Crystal; Space group; System; Theory; Remark; Result; experiment
CrInF₆; R3̄; -; DFT-r2SCAN; -; largest local spin magnetic moment μ_spin 2.739 Bohr magnetons; -
Pb₂MnWO₆; C2/m; uud spin arrangement; DFT-PBEsol; -; "largest local spin magnetic moment μ_spin 4.337 Bohr magnetons; ΔE vs. the calculation with initially parallel spins -24.34 meV per Mn atom"; -
ZnMnF₆; P312; -; vdW-DF-cx; -; largest local spin magnetic moment μ_spin 2.654 Bohr magnetons; -
LiMnAs; P4/nmm; (100) in-plane biaxial strain of -0.5%; DFT (LDA); -; largest local spin magnetic moment μ_spin 3.490 Bohr magnetons; unstrained LiMnAs (tetragonal, antiferromagnetic, P4/nmm): ordered moment 3.72 μB (for Mn, 1.6 K, neutron powder diffraction)
Sr₂NiSeO₆; I4/m; -; DFT-r2SCAN; not the ground state; largest local spin magnetic moment μ_spin 1.675 Bohr magnetons; -
CmO₂; Fm3̄m; (111) biaxial strain, ε_∥ = -1.5%, ε_⊥ = 0; PBEsol+SOC; -; "largest local spin magnetic moment μ_spin 5.603 Bohr magnetons; highest atom-resolved orbital moment m_L in absolute value 0.671 Bohr magnetons"; -
CrCl₂; P2₁; -; HISS; -; largest local spin magnetic moment μ_spin 3.617 Bohr magnetons; CrCl2 (distorted rutile, Pnnm): ordered moment 3.86 μB (for Cr)
O; P4₁2₁2; at 2 GPa; DFT (LDA); -; largest local spin magnetic moment μ_spin 0.551 Bohr magnetons; -
NiCo₂HfO₆; R3; (0001) biaxial strain, ε_∥ = +2.4%, ε_⊥ = 0; DFT-r2SCAN; -; "largest local spin magnetic moment μ_spin 2.808 Bohr magnetons; E(ε) − E(0) 16.86 meV atom⁻¹; direction-averaged in-plane stress σ_ip (positive for tension) 10.68 GPa"; -
FeTiO₃; Pnma; cell parameters taken from CdTiO₃; DFT-HSE06; -; largest local spin magnetic moment μ_spin 3.695 Bohr magnetons; unstrained FeTiO3 (ilmenite, R-3): ordered moment 4 μB (for Fe)
HoKSe₂; R3̄m; -; DFT-PBEsol; -; largest local spin magnetic moment μ_spin 3.789 Bohr magnetons; -
Heusler Co₂FeSi; -; +3.6% shear, axes [001] and [110]; PBEsol+SOC; -; "largest local spin magnetic moment μ_spin 2.667 Bohr magnetons; highest atom-resolved orbital moment m_L in absolute value 0.067 Bohr magnetons"; unstrained Co2FeSi (L2_1 full Heusler, Fm-3m): ordered moment 2.6 μB (for Fe, 300 K, XMCD at L2)
La₂MnAlO₆; P4/mmm; -; HISS; -; largest local spin magnetic moment μ_spin 3.433 Bohr magnetons; -
C₁₀H₁₀FeN₄O₁₀; P1̄; at 3 GPa; rev-vdW-DF2+SOC; -; "largest local spin magnetic moment μ_spin 3.571 Bohr magnetons; highest atom-resolved orbital moment m_L in absolute value 0.167 Bohr magnetons"; -
Mn₃HgS₄; Pmm2; cell parameters taken from Cd₃HgS₄; DFT-r2SCAN; -; largest local spin magnetic moment μ_spin 4.504 Bohr magnetons; -
CaFeBi2O6; R3; -; OFR2; -; largest local spin magnetic moment μ_spin 1.590 Bohr magnetons; -
CoC₄N₂H₄Br₂; Cmmm; -; DFT-r2SCAN; -; largest local spin magnetic moment μ_spin 2.553 Bohr magnetons; -
Ti₂Co₃Ni₂Al₃; P4mm; -; DFT-PBEsol; doubtful; largest local spin magnetic moment μ_spin 0.000 Bohr magnetons; -
Sr2MnGe2OS6; P-421m; spins ferromagnetic; HISS; -; largest local spin magnetic moment μ_spin 4.477 Bohr magnetons; -
C₆H₁₄Cl₄CoN₂; P2₁/c; -; DFT (LDA); -; largest local spin magnetic moment μ_spin 2.470 Bohr magnetons; -
C₈H₁₂Cl₄N₄O₂V₂; P1̄; at 1 GPa; r2SCAN+rVV10; -; largest local spin magnetic moment μ_spin 0.731 Bohr magnetons; -
NiTa₂F₁₂; P1̄; -; MS-PBEl; -; largest local spin magnetic moment μ_spin 1.778 Bohr magnetons; -
CrNi₃Al₂; Cmmm; uud spin arrangement; OFR2; -; largest local spin magnetic moment μ_spin 2.773 Bohr magnetons; -
Cu₂MnI₄; Fmm2; -; DFT-HSE06; -; largest local spin magnetic moment μ_spin 4.505 Bohr magnetons; -
Ge₂Cu₃ZnO₆; P4mm; cell parameters taken from Ge₂Sn₃ZnO₆; DFT (LDA); doubtful; largest local spin magnetic moment μ_spin 0.155 Bohr magnetons; -
CdRhF₆; P3̄1c; -; DFT-r2SCAN; -; largest local spin magnetic moment μ_spin 0.743 Bohr magnetons; -
CrTiSiC₃; P3m1; -; LAK; -; largest local spin magnetic moment μ_spin 2.303 Bohr magnetons; -
OsTlBr₆; R3̄m; [112̄0] axis strained uniaxially by +1.5%; DFT-PBEsol; -; "largest local spin magnetic moment μ_spin 1.609 Bohr magnetons; E(ε) − E(0) 0.032 meV atom⁻¹; uniaxial stress (tension positive) 0.036 GPa"; -
Sr₂FeNbO₆; C2/m; [010] axis strained uniaxially by -1.2%; AM05+U+SOC; not the ground state; "largest local spin magnetic moment μ_spin 4.289 Bohr magnetons; highest atom-resolved orbital moment m_L in absolute value 0.016 Bohr magnetons"; -
PbBi3Fe3TiO12; R3; -; BEEF-vdW; -; largest local spin magnetic moment μ_spin 3.991 Bohr magnetons; -
GdCdAsO; P4/nmm; cell parameters taken from GdZnAsO; v2-sregTM; -; largest local spin magnetic moment μ_spin 6.777 Bohr magnetons; -
MnSO₄; Cmcm; -; DFT-HSE06; -; largest local spin magnetic moment μ_spin 4.235 Bohr magnetons; ordered moment 4.8 μB (for Mn, 4.2 K, neutron powder diffraction)